Computed values

Sc3AlInN5 (space group Cm) by DFT (PBEsol) -> calculated width of the largest electronic gap close to E_F 1.178 eV, calculated electronic gap between occupied and empty levels 1.178 eV
Mg6S5Se (space group P3m1), Sb substituting for Se, 1 in 4 by DFT (PBEsol) (remark: doubtful: the moment doesn't fit the electron count, so bands are partly filled on this k-mesh) -> calculated width of the largest electronic gap close to E_F 1.062 eV, calculated electronic gap between occupied and empty levels 0.000 eV
Na6Cl5Br (space group C2/m, no. 12), Br(Cl)^{0} (site 1 of 3), 36 atoms per supercell by HSE06 hybrid DFT -> calculated width of the largest electronic gap close to E_F 5.885 eV, calculated electronic gap between occupied and empty levels 5.885 eV
BN (space group Fmm2) by HSE06 hybrid DFT -> calculated width of the largest electronic gap close to E_F 4.639 eV, calculated electronic gap between occupied and empty levels 4.639 eV [experimental value: BN (hexagonal, P63/mmc): band gap 5.9 eV (direct)]
ScIn4GaN6 (space group P3m1, no. 156), Sn(In) (site 2 of 4), 1 of 12 replaced by DFT (PBE) -> calculated width of the largest electronic gap close to E_F 0.318 eV, calculated electronic gap between occupied and empty levels 0.000 eV
PbCl2-type ThS2, As(S) (12-fold site), 1 of 16 replaced by HSE03 (remark: doubtful) -> calculated width of the largest electronic gap close to E_F 0.918 eV, total magnetic moment per cell 0.000 Bohr magnetons, largest atomic spin magnetic moment 0.000 Bohr magnetons
WMoO6 (space group P4mm, no. 99), substitutional vanadium on the W site, 1 of 4 replaced by DFT (PBEsol) -> calculated width of the largest electronic gap close to E_F 0.252 eV, calculated electronic gap between occupied and empty levels 0.000 eV
GaAlO3 (space group R32, no. 155), V(O)^{0} (site 1 of 2), 40 atoms per supercell by HSE06 hybrid DFT -> calculated width of the largest electronic gap close to E_F 4.547 eV, calculated electronic gap between occupied and empty levels 4.547 eV [experimental value: GaAlO3 (alloy, R-3c): band gap 6.45 eV (film, XPS energy-loss onset)]
InAlN2 (space group R3m), neutral N vacancy (next to 3 Al and 1 In), 28-atom cell by DFT (PBE) -> calculated width of the largest electronic gap close to E_F 1.604 eV, calculated electronic gap between occupied and empty levels 0.000 eV [experimental value: Al0.5In0.5N (alloy, wurtzite, P63mc): optical gap 2.56 eV (film, sputtered on sapphire, degenerate n-type 10^20-10^21 cm-3, Burstein-Moss shifted)]
SrH4O3 (space group Pmc21) by HSE06@PBE -> calculated width of the largest electronic gap close to E_F 6.247 eV, calculated electronic gap between occupied and empty levels 6.247 eV
ZnSnS3 (space group R3c, no. 161) by HSE06 hybrid DFT -> calculated width of the largest electronic gap close to E_F 1.171 eV, calculated electronic gap between occupied and empty levels 1.171 eV
wurtzite SiC by DFT-LDA -> calculated width of the largest electronic gap close to E_F 2.155 eV, calculated electronic gap between occupied and empty levels 2.155 eV [experimental value: band gap 3.3 eV (2H)]
MnZnS2 (space group Cm, no. 8), Zn(i)^{0}, 32 atoms per supercell by PBE0 -> calculated width of the largest electronic gap close to E_F 1.603 eV, calculated electronic gap between occupied and empty levels 0.792 eV, total magnetic moment per cell 2 Bohr magnetons, largest atomic spin magnetic moment 4.413 Bohr magnetons
CsCaI2Br (space group Pmmm, no. 47), Br(I)^{0}, 30 atoms per supercell by DFT (PBEsol) -> calculated width of the largest electronic gap close to E_F 3.630 eV, calculated electronic gap between occupied and empty levels 3.630 eV
Al4AsSb3 (space group Amm2, no. 38) by DFT (PBE) -> calculated width of the largest electronic gap close to E_F 0.462 eV, calculated electronic gap between occupied and empty levels 0.462 eV
Li3AsO4 (space group Pmn2_1, no. 31), Li(i)^{0}, 32 atoms per supercell by revPBE+D3(BJ) -> calculated width of the largest electronic gap close to E_F 4.403 eV, calculated electronic gap between occupied and empty levels 0.000 eV
GaAl5P3As3 (space group P3m1, no. 156), P(i)^{0}, 48 atoms per supercell by HSE06 hybrid DFT (remark: doubtful) -> calculated width of the largest electronic gap close to E_F 0.627 eV, total magnetic moment per cell 0.500 Bohr magnetons, largest atomic spin magnetic moment 0.094 Bohr magnetons
M-type LuTaO4 by DFT (PBEsol) -> calculated width of the largest electronic gap close to E_F 3.877 eV, calculated electronic gap between occupied and empty levels 3.877 eV
Ca2H2ClBr (space group P4mm, no. 99) by r2SCAN meta-GGA -> calculated width of the largest electronic gap close to E_F 4.509 eV, calculated electronic gap between occupied and empty levels 4.509 eV
Ge2Si3 (space group Imm2, no. 44) by HSEsol -> calculated width of the largest electronic gap close to E_F 0.881 eV, calculated electronic gap between occupied and empty levels 0.881 eV
demicheleite-(I) (BiSI), P(S), 1 of 8 replaced by PBE+D3 -> calculated width of the largest electronic gap close to E_F 1.187 eV, calculated electronic gap between occupied and empty levels 0.209 eV [experimental value: undoped BiSI (Pnma): optical gap 1.64 eV (optical absorption)]
Al3P2As (space group P3m1, no. 156), V(P)^{0} (site 1 of 2), 24 atoms per supercell by PBE0 (remark: doubtful) -> calculated width of the largest electronic gap close to E_F 0.674 eV, total magnetic moment per cell 0.500 Bohr magnetons, largest atomic spin magnetic moment 0.037 Bohr magnetons
CdZn3O4 (space group P3m1), neutral Cd vacancy, 32-atom cell by DFT (PBE) (remark: doubtful: the moment doesn't fit the electron count, so bands are partly filled on this k-mesh) -> calculated width of the largest electronic gap close to E_F 0.416 eV, calculated electronic gap between occupied and empty levels 0.000 eV [experimental value: CdZn3O4 (alloy, P63mc): band gap 2.46 eV (film, near-band-edge luminescence)]
Zn5S4Te (space group Cm, no. 8) by AM05 -> calculated width of the largest electronic gap close to E_F 0.441 eV, calculated electronic gap between occupied and empty levels 0.441 eV